Simulation summary

trigonal aluminum selenide (Al₂Se₃) [P3̄m1, #164]
functional: HSE06
theoretical least direct gap: 1.90 eV
lab value: Al2Se3 (defect wurtzite, P63mc): band gap = 3.1 eV (300 K)

orthorhombic silver indium sulfide (AgInS₂) [Pna2₁, #33]
functional: HSE06
theoretical least direct gap: 1.66 eV
theoretical band gap with spin-orbit coupling: 1.65 eV
density: 4.79 g/cm³
energy above competing phases: -63 meV/atom
lab value: band gap = 1.94 eV (powder, diffuse reflectance), band gap = 2.01 eV (10 K, photoluminescence); AgInS2 (chalcopyrite, I-42d): density = 5 g/cm³ (low-temperature form)

monoclinic K₂BF₆ [Cm, #8]
functional: HSE06
theoretical least direct gap: 4.69 eV

orthorhombic arsenic pentaselenide (As₂Se₅) [Fdd2, #43]
functional: HSE06
theoretical least direct gap: 2.46 eV

trigonal ZnGeTeO₆ [P312, #149]
functional: r2SCAN
theoretical least direct gap: 2.92 eV

Na3MoO4 [P-1]
functional: r2SCAN+U
theoretical least direct gap: 1.74 eV

monoclinic TaMgNdSrO₆ [Pc, #7]
functional: HSE06
remark: 4f levels left out
theoretical least direct gap: 5.96 eV
theoretical band gap with spin-orbit coupling: 5.85 eV

orthorhombic AuNa₂As [Cmcm, #63]
functional: HSE06
theoretical least direct gap: 0.82 eV
theoretical band gap with spin-orbit coupling: 0.61 eV

rhombohedral WY₆O₁₂ [R3̄, #148]
functional: HSE06
theoretical least direct gap: 4.77 eV
density: 5.92 g/cm³
energy above competing phases: -14 meV/atom
lab value: WY6O12 (Fm-3m): density = 6000 kg/m³

orthorhombic Zn₃TeS₂ [Cmc2₁, #36]
functional: HSE06
theoretical least direct gap: 2.85 eV
density: 4.74 g/cm³
energy above competing phases: 35 meV/atom

AgMg2GaS4 [Pmn21]
functional: HSE06
theoretical least direct gap: 3.42 eV
density: 3.30 g/cm³
energy above competing phases: 3 meV/atom

kermesite (antimony oxysulfide)
functional: HSE06
theoretical least direct gap: 1.98 eV